| Compound | Symmetry | Case | Theory | Volume [Å³/atom] | measured |
|---|---|---|---|---|---|
| Al2GaN3 | No. 44 | - | GGA-PBEsol | 10.8 | - |
| Al3BP3As | No. 25 | (001)-plane biaxial strain: +1% | r²SCAN | 18.8 | - |
| Si4SeS5O2 | No. 1 | - | GGA-PBEsol | 20.6 | - |
| rock-salt NaF | No. 225 | - | LDA | 11.4 | volume = 12.49 Å³/atom (341 K, diffraction) |
| TaMoAu | Cmmm | - | PET-OMat-S (machine-learned potential) | 17.0 | - |
| MgGaTlSe2Te2 | C2 | - | PET-MAD-S 1.6 (machine-learned potential) | 30.8 | - |
| Ni3SrSi2 | No. 191 | - | GGA-PBEsol | 14.5 | - |
| ZrTiN2 | Pmmn | - | r²SCAN | 10.8 | - |